Simulation summary

rhombohedral Sr2CuO2I (R-3m) was studied in HSE06, where its calculated minimum direct band gap equals 4.152 eV. trigonal HgSe (P3_221) was studied in mBJ, where its calculated minimum direct band gap equals 1.847 eV. Experiment gives HgSe (F-43m) a band gap of 0.0 eV (zero-gap material). monoclinic SnCdO2 (P2_1/m) was studied in PBEsol, where its calculated minimum direct band gap equals 0.962 eV. Within GW (G0W0@r²SCAN), hexagonal InB2N3 (P6_3/m) is found to have a calculated minimum direct band gap of 3.352 eV. Within GLLB-SC, C6H16Al2Cl4N2 (P-1) (at 1 GPa) is found to have a calculated minimum direct band gap of 9.185 eV. Within DD-RSH-CAM, triclinic C2H6N10O2 (P-1) is found to have a calculated minimum direct band gap of 6.480 eV. Within HSE06+D3, triclinic C22H8S6 (P-1) is found to have a calculated minimum direct band gap of 1.575 eV. Within HSE06, monoclinic Pb3CdSeTe3 (Cm) (biaxially strained by +2% in the (001) plane) is found to have a calculated minimum direct band gap of 1.288 eV. Within r²SCAN, monoclinic BaGeAs2O8 (C2/m) (biaxially strained by +0.8% in the (001) plane) is found to have a calculated minimum direct band gap of 3.748 eV. NaCl-type NaH was studied in HSE06@PBE, where its calculated minimum direct band gap equals 5.811 eV. hexagonal KLaO2 (P6_3/mmc) (using the KYO2 cell parameters) was studied in DD-r²SCANH, where its calculated minimum direct band gap equals 5.896 eV. Within DD-RSH-CAM, scheelite-type LuVO4 (+1.6% (001) biaxial strain, out-of-plane dimension fixed) is found to have a calculated minimum direct band gap of 5.521 eV. When unstrained LuVO4 (I41/amd) is measured, the band gap is 3.76 eV (optical absorption). tetragonal ordered MgSn0.5Si0.5As2 (I-4) (+2% (100) biaxial strain, out-of-plane dimension fixed) was studied in mTASK, where its calculated minimum direct band gap equals 2.295 eV. orthorhombic CS2 (Cmce) (-2.4% (001) biaxial strain, out-of-plane dimension fixed) was studied in CAM-B3LYP, where its calculated minimum direct band gap equals 6.974 eV and its median optical transition energy E_med equals 8.479 eV. Within HSE06+D3(BJ), C12H12O4 (C2/m) is found to have a calculated minimum direct band gap of 6.119 eV. Within GW (G0W0@r²SCAN), MgSiCl6 (R-3) is found to have a calculated minimum direct band gap of 5.883 eV.